1. ZrWSi in P3m1: SCAN volume 17.9 Å³ per atom
2. rock salt ScN in Fm-3m, +3.6% biaxial strain in the (001) plane: WC volume 11.8 Å³ per atom [observed: unstrained ScN (Fm-3m): volume 10.94 Å³/atom (diffraction)]
3. S in P3121: DFT (r2SCAN) volume 27.1 Å³ per atom [observed: S (Fddd): volume 25.76 Å³/atom (298 K, diffraction)]
4. VPt2Si3 in Pmc21: PET-OMAD-S (machine-learned potential) volume 14.1 Å³ per atom
5. SbTiO3 in P4mm: PET-OMat-S (machine-learned potential) volume 13.5 Å³ per atom
6. Cs5NaSe3 in P-62m: DFT (r2SCAN) volume 46.1 Å³ per atom
7. In2AlAsSb2 in Imm2, +3.6% biaxial strain in the (100) plane: PET-OMAD-S+D3(BJ) (machine-learned potential) volume 30.5 Å³ per atom
8. MnRhAsBi in P3m1: DFT (PBEsol) volume 19.2 Å³ per atom
9. In3GaAs4 in R3m, +3.6% uniaxial strain along [0001]: rev-vdW-DF2 volume 28.8 Å³ per atom
10. InGaN2 in R3m, +1.5% biaxial strain in the (0001) plane: GFN1-xTB (tight binding) volume 15.2 Å³ per atom
11. BN in P-6m2, at 4 GPa: r²SCAN+rVV10 volume 8.1 Å³ per atom [observed: BN (F-43m) at ambient pressure: volume 5.91 Å³/atom (diffraction)]
12. Sn2CO6 in C222: MACE-MPA-0+D3(BJ) (machine-learned potential) (remark: doubtful: it relaxed to a cell whose proportions differ from the given one's by over 8%) volume 16.5 Å³ per atom